DFT results

| formula | symmetry | experiment | method | a-axis lattice constant [Å] | b-axis length [Å] | length of lattice vector c [Å] |
|---|---|---|---|---|---|---|
| monoclinic copper diphosphide | P2₁/c, no. 14 | a = 5.8, b = 4.806, c = 7.526 Å (X-ray diffraction, on the paper's own axes) | GGA-PBEsol | 5.745 | 4.767 | 7.431 |